PBEsol+SOC run on RhNiCu (P3m1, No. 156) finished: net magnetic moment μ = 0.4 μ_B/atom
vdW-DF-cx run on Zr2Ti2C3 (R-3m, No. 166) (remark: doubtful: it includes the strain energy of another functional's geometry) finished: ΔHf = -0.8 eV atom⁻¹
DFT-HSE06 run on TiW3 (P4/mmm, No. 123) (remark: without LO-TO splitting) finished: ω_max(Γ) = 313 cm^-1
DFT (LDA) run on K2Cd2SPo2 (C2/m, No. 12) finished: ΔHf = -0.7 eV atom⁻¹
DFT-PBEsol run on KLaO2 (R-3m, No. 166), under 5 GPa finished: computed energy band gap = 3.6 eV
PET-MAD-S 1.6+D3(BJ) (machine-learned potential) run on β-cristobalite SiO2 (I-42d, No. 122) finished: V/N = 15 A^3/atom [lab value: SiO2 (P3221): volume 12.56 Å³/atom (diffraction)]
DFT (LDA) run on AgCuSn4 (P4/mmm, No. 123) (remark: without LO-TO splitting) finished: ω_max(Γ) = 151 cm^-1
N12 run on BaZn3O4 (Cmmm, No. 65) finished: ΔHf = -1.5 eV atom⁻¹
DFT-PBEsol run on MgGa2Se3Te (P1), +0.75% uniaxial strain along [010] finished: lowest optical phonon frequency at Γ (imaginary shown as negative) = 65.39 cm^-1, orientationally averaged electronic relative permittivity εr,∞ = 7.471, polarization-averaged long-wavelength refractive index = 2.733
DFT-r2SCAN run on La2O3 (Pnma, No. 62) finished: lowest optical phonon frequency at Γ (imaginary shown as negative) = 39.54 cm^-1, orientationally averaged electronic relative permittivity εr,∞ = 4.702, polarization-averaged long-wavelength refractive index = 2.168 [lab value: La2O3 (P-3m1): electronic permittivity 4 (from refractive index squared), refractive index 1.89 (at 2000 nm)]
TM run on PtSO4 (I-4) (remark: doubtful) finished: hole conductivity effective mass (directional harmonic mean) = 2.280 mₑ
DFT-r2SCAN run on ZrTi4NbN6 (P3m1, No. 156) finished: V/N = 10 A^3/atom
MS-PBEl run on Zn3AsI3 (Pm, No. 6) finished: hole conductivity effective mass (directional harmonic mean) = 0.324 mₑ
DFT-HSE06 run on ZrCo5 (F-43m) finished: computed energy band gap = 0.0 eV
optB86b-vdW run on SnGeSeTe (Pmn21, No. 31) finished: hole conductivity effective mass (directional harmonic mean) = 0.260 mₑ
PET-OMat-S (machine-learned potential) run on Ba2Te2SeS (P1, No. 1), under biaxial strain of -1.2% in the (001) plane finished: V/N = 37 A^3/atom